D022 NbAl3(100) surface [I4/mmm, No. 139] (7.7 Å film) was studied in DFT (PBEsol), where its D(E) averaged from about 0.2 eV below to about 0.2 eV above EF equals 0.586 states/eV per atom.
The (110) surface of FeCo2Ni3 [P4mm] (6.9 Å film) was studied in DFT (r2SCAN), where its D(E) averaged from about 0.2 eV below to about 0.2 eV above EF equals 0.929 states/eV per atom, its spin polarisation in the vicinity of the Fermi level equals -67.43 % and its highest spin magnetic moment among all atomic sites equals 3.147 μB.
Within PW91, the (11-20) surface of PtSeTe [P3m1] (5.9 Å film) is found to have a D(E) averaged from about 0.2 eV below to about 0.2 eV above EF of 0.314 states/eV per atom.
rhombohedral Zr2CN(11-20) surface [R-3m, No. 166] (8.2 Å film) was studied in DFT (r2SCAN), where its D(E) averaged from about 0.2 eV below to about 0.2 eV above EF equals 0.297 states/eV per atom.
hexagonal intermetallic LaYAl6(11-20) surface [P-6m2, No. 187] (6.4 Å film) was studied in DFT (r2SCAN), where its D(E) averaged from about 0.2 eV below to about 0.2 eV above EF equals 0.692 states/eV per atom.
tetragonal intermetallic CrAu4 [I4/m, No. 87] was studied in DFT (r2SCAN), where its D(E) averaged from about 0.2 eV below to about 0.2 eV above EF equals 0.387 states/eV per atom, its spin polarisation in the vicinity of the Fermi level equals 20.94 % and its highest spin magnetic moment among all atomic sites equals 3.913 μB. Measurements on it find an ordered moment of 3.2 μB (Au4X structure, for Cr, literature magnetic measurement).
tetragonal intermetallic RuNiCu3(110) surface [I4mm, No. 107] (3.6 Å film) was studied in DFT (PBEsol) (remark: doubtful), where its D(E) averaged from about 0.2 eV below to about 0.2 eV above EF equals 1.223 states/eV per atom and its highest spin magnetic moment among all atomic sites equals 0.514 μB.
rock-salt InN(001) surface (7.0 Å film) was studied in DFT (LDA) (remark: doubtful), where its D(E) averaged from about 0.2 eV below to about 0.2 eV above EF equals 0.141 states/eV per atom.